First-principles data

* LaNi<sub>7</sub>O<sub>12</sub> (Im-3): PBEsol+DMFT largest paramagnetic-state d-shell local moment at long times 1.115 Bohr magnetons, highest instantaneous on-site magnetic moment of the d electrons 1.434 Bohr magnetons
* Hf<sub>3</sub>Ir<sub>5</sub> (Pbam): r²SCAN mean atomic volume 16 A^3/atom
* Mn2NiMoO6 (R3), at 2 GPa: r²SCAN (remark: doubtful) change in cell volume -1.035 %
* AsGaInP (Pmm2): rSCAN computed band-gap energy 0.7 eV
* Ni4In3Sn2Sb (P3m1): r2SCAN-L density of states within about 0.2 eV of the Fermi energy 0.391 states/eV per atom
* Al<sub>2</sub>GeLi<sub>2</sub>O<sub>6</sub> (C2/m): RPA@r2SCAN (remark: doubtful: it includes the strain energy of another functional's geometry) formation energy -2.7 eV per atom
* Cs<sub>2</sub>H<sub>4</sub>Mg (I4/mmm): LDA formation energy -0.4 eV per atom
* CaWO4 (I41/a), -1.5% uniaxial strain along [001]: r²SCAN mean atomic volume 13 A^3/atom; vs experiment: unstrained CaWO4 (I41/a): volume = 13.03 Å³/atom (diffraction)